{"formula": "Sr2PbO4-type cadmium orthostannate", "case": "substitutional lead impurity at the tin site (Pb_Sn), 1-in-4 replacement", "xc": "r2SCAN+rVV10", "substitution energy [eV]": 2.7}
{"formula": "Zr2Ti2As4TeSe3", "sg": "No. 5", "xc": "PET-OMAD-S (machine-learned potential)", "average volume per atom [Å^3/atom]": 19}
{"formula": "Ga3Al2P4Sb (010)", "sg": "No. 44", "case": "7.9 Å thick layer", "xc": "MVS", "ionisation energy [eV]": 5.2}
{"formula": "Ag8Sn", "sg": "No. 139", "xc": "DFT-HSE06", "near-Fermi-level density of states (DOS, window half-width ≈ 0.4 eV) [states/eV per atom]": 0.236}
{"formula": "Hf2Sn3S9Se", "sg": "Cm", "case": "sheet, 2 layers", "xc": "HSEsol", "computed E_g [eV]": 1.7}
{"formula": "La5Ru2Au", "sg": "No. 69", "case": "neutral ruthenium monovacancy (V_Ru), supercell of 32 atoms", "xc": "DFT-r2SCAN", "average outward displacement of the defect's nearest neighbors [Å]": 0.086, "largest displacement magnitude among host-lattice atoms [Å]": 0.188}
{"formula": "Na2MnSiO4 (sodium manganese silicate)", "sg": "No. 7", "case": "neutral manganese self-interstitial (Mn_i), 32-atom cell, chemical potentials of the pure elements", "xc": "DFT-HSE06", "remark": "doubtful: it includes the strain energy of another functional's geometry", "formation enthalpy [eV]": 4.9}
{"formula": "RhPt2Ni2Al5", "case": "(110) film, about 8 Å thick (on the ordered crystal's own axes), with Ir for the outermost Pt", "xc": "DFT-HSE06", "near-Fermi-level density of states (DOS, window half-width ≈ 0.2 eV) [states/eV per atom]": 0.310}
{"formula": "BaSe3 (barium triselenide)", "sg": "No. 18", "case": "substitutional phosphorus impurity at the selenium site (P_Se) (site 2 of 3), 1-in-24 replacement", "xc": "DFT-PBEsol", "substitution energy [eV]": 1.6}
{"formula": "ZrTiSnS6", "case": "neutral zirconium-on-tin antisite defect (Zr_Sn) in a sheet, supercell of 36 atoms", "xc": "DFT-r2SCAN", "remark": "doubtful", "conduction band minimum below the vacuum level [eV]": 5.9}
{"formula": "LaNpAu4Ge4", "sg": "Cmmm", "xc": "PBEsol+SOC", "remark": "doubtful: the cell and its end members may not have kept one structure", "formation energy referenced to the I4/mmm phases of NpAu2Ge2 and LaAu2Ge2 [meV/atom]": 65.23}
{"formula": "CaIrO3 (calcium iridate)", "sg": "No. 148", "case": "(0001) facet, 19.4 Å thick layer", "xc": "optB88-vdW", "E_vac − E_F [eV]": 4.8}
{"formula": "MoP (molybdenum phosphide)", "sg": "No. 156", "case": "substitutional bromine impurity at the phosphorus site (Br_P), 1-in-18 replacement", "xc": "DFT-HSE06", "substitution energy [eV]": 4.2}
{"formula": "NpOS (100)", "sg": "No. 129", "case": "7.5 Å thick layer", "xc": "DFT-PBEsol", "remark": "doubtful", "E_vac − E_F [eV]": 4.4}
{"formula": "SrLaO4", "sg": "No. 12", "xc": "DFT-HSE06", "computed E_g [eV]": 0.0}
{"formula": "Sc3PdGa5", "sg": "No. 157", "case": "neutral gallium self-interstitial (Ga_i), supercell of 27 atoms", "xc": "r2SCAN+D3(BJ)-ATM", "near-Fermi-level density of states (DOS, window half-width ≈ 0.4 eV) [states/eV per atom]": 0.343}
{"formula": "tetragonal rutile stannic oxide", "xc": "DFT-PBEsol", "remark": "doubtful: two programs disagree under PBEsol", "extinction coefficient at 193 nm": 0.870}
{"formula": "GaAl7P4As4", "sg": "No. 1", "xc": "DFT-r2SCAN", "length of lattice vector a [Å]": 3.943, "lattice parameter b [Å]": 8.811, "lattice parameter c [Å]": 10.43}
{"formula": "Cd3Hg3S5Se", "sg": "No. 1", "case": "neutral cadmium monovacancy (V_Cd) (site 2 of 3), 36-atom cell, chemical potentials of the pure elements", "xc": "WC", "remark": "doubtful: it includes the strain energy of another functional's geometry", "formation enthalpy [eV]": 3.3}
{"formula": "Rb2CaZn2S4", "sg": "C2/m", "xc": "DSH", "computed E_g [eV]": 4.4}
{"formula": "Fe (iron)", "sg": "No. 225", "measured": "Fe (Im-3m): band gap = 0 eV (a metal, no gap)", "xc": "DFT-HSE06", "remark": "doubtful", "computed E_g [eV]": 0.0}
{"formula": "VMoAs4", "sg": "No. 8", "xc": "DFT-HSE06", "computed E_g [eV]": 0.0}
{"formula": "rock-salt yttrium antimonide", "measured": "bulk modulus = 58 GPa (synchrotron powder X-ray diffraction under pressure)", "xc": "PET-OMat-S (machine-learned potential)", "compression modulus [GPa]": 60}
{"formula": "UPtAl", "sg": "No. 189", "case": "neutral uranium-on-platinum antisite defect (U_Pt) (next to 3 Al and 6 U), 27-atom cell, chemical potentials of the pure elements", "xc": "DFT-PBEsol", "formation enthalpy [eV]": 1.5}
{"formula": "In2GaAl3As6", "sg": "No. 157", "case": "neutral interstitial hydrogen atom (H_i), 36-atom cell, chemical potentials of the pure elements", "xc": "OFR2", "remark": "doubtful: it includes the strain energy of another functional's geometry", "formation enthalpy [eV]": 1.8}
{"formula": "BaSrLi2Bi2Te6", "sg": "Pm", "xc": "MACE-MPA-0 (machine-learned potential)", "average volume per atom [Å^3/atom]": 35}
{"formula": "Pt7Cu", "sg": "No. 225", "case": "substitutional lead impurity at the copper site (Pb_Cu), 1-in-4 replacement", "xc": "MACE-MPA-0 (machine-learned potential)", "substitution energy [eV]": 0.4}
{"formula": "Zr3N4 (zirconium(IV) nitride)", "sg": "No. 166", "case": "(11-20) facet, 3.4 Å thick layer", "xc": "DFT-HSE06", "average nearest-neighbor distance [Å]": 1.957, "distance between the top and bottom atomic planes of the slab [Å]": 2.048, "closest atom–atom distance [Å]": 1.943}
{"formula": "Mo2PtC", "sg": "No. 164", "xc": "HSE12s", "near-Fermi-level density of states (DOS, window half-width ≈ 0.2 eV) [states/eV per atom]": 0.568, "average Fermi velocity [10⁵ m/s]": 5.152}
{"formula": "Y6In2NO", "sg": "Fm-3m", "case": "neutral Y vacancy, 40-atom cell", "xc": "DFT-r2SCAN", "near-Fermi-level density of states (DOS, window half-width ≈ 0.4 eV) [states/eV per atom]": 0.476}
{"formula": "TiSiGe", "sg": "No. 6", "xc": "DFT-HSE06", "average volume per atom [Å^3/atom]": 15}
{"formula": "Cs2SnCl2At2 (100)", "sg": "No. 139", "case": "8.3 Å thick layer", "xc": "DFT-PBEsol", "conduction band minimum below the vacuum level [eV]": 2.9}